Simulation summary

Crystal & Symmetry & Case & Functional & Result & measured \\
\hline
HYO2 & #31 & - & WC & cell volume per atom 11.2 Å³ per atom & - \\
Ba2ZnBi2 & #72 & biaxially strained by +3% in the (010) plane & DFT (PBE) & unit-cell edge length a 7.602 Å; lattice parameter b 14.35 Å; unit cell dimension c 7.410 Å; mass density 6.228 g cm⁻³; mean nearest-neighbour (NN) spacing 3.138 Å; minimum distance from Zn to its nearest neighbors 2.924 Å & Ba2ZnBi2 (Ibam): a = 7.28, b = 14.325, c = 7.089 Å (200 K, diffraction, on the paper's own axes) \\
Mo2RhNiAl4 & #166 & 12 GPa & DFT-LDA & density of states within about 0.2 eV of the Fermi energy 1.002 states/eV per atom & - \\
zinc-blende CdS & F-43m & -2% biaxial strain in the (001) plane & DFT (PBEsol) & mass density 4.933 g cm⁻³; mean nearest-neighbour (NN) spacing 2.510 Å; minimum distance from S to its nearest neighbors 2.510 Å; maximum first-shell bond length around sulfur 2.510 Å; strain along the (001) plane normal 2.898 % & unstrained CdS (sphalerite, F-43m): density 4.826 g/cm³ \\
RuCo2NiSi8 & #8 & under +2.25% shear between [001] and [010] & DFT (PBEsol) & density of states within about 0.4 eV of the Fermi energy 0.351 states/eV per atom; tangential stress 1.406 GPa & - \\
YAgGe & #189 & - & SCAN & theoretical energy band gap 0.00 eV & - \\
Au3CuNi2Sn2 & #38 & -1.2% [100] uniaxial strain & PET-OMat-S (machine-learned potential) & strain energy 0.570 meV/atom; longitudinal stress in uniaxial tension (+) or compression (−) -0.878 GPa & - \\
Re3Ga & Cmcm & at 6 GPa & DFT (PBE) & unit-cell edge length a 2.814 Å; lattice parameter b 11.30 Å; unit cell dimension c 7.430 Å; mass density 17.67 g cm⁻³; mean nearest-neighbour (NN) spacing 2.624 Å; mean Ga-site bond distance (CN = 6) 2.637 Å & - \\
Co2IrPd2Si5 & #99 & - & WC & density of states within about 0.2 eV of the Fermi energy 0.565 states/eV per atom & - \\
MoTaSe2Te2 & #156 & - & LAK & density of states within about 0.2 eV of the Fermi energy 0.464 states/eV per atom & - \\
LiHfZr2 & #25 & 6 GPa & DFT-LDA & cell volume per atom 18.8 Å³ per atom & - \\
Ca3PI3 & #221 & - & GW (G0W0@PBEsol) & theoretical minimum direct band gap 2.613 eV & - \\